| Crystal | Symmetry | Method | Volume per atom [A^3/atom] | expt. |
|---|---|---|---|---|
| MoNiP | Pnma | r²SCAN | 12.2 | MoNiP (P-62m): volume 12.24 Å³/atom (diffraction) |
| SbSCl7 | Fmm2 | r2SCAN+D4 | 30.4 | - |
| MnS2 | R-3m | r2SCAN+rVV10 | 18.6 | MnS2 (Pa-3): volume 18.76 Å³/atom (diffraction) |
| Er2Re2BeSi3 | Cmcm | r²SCAN | 16.3 | - |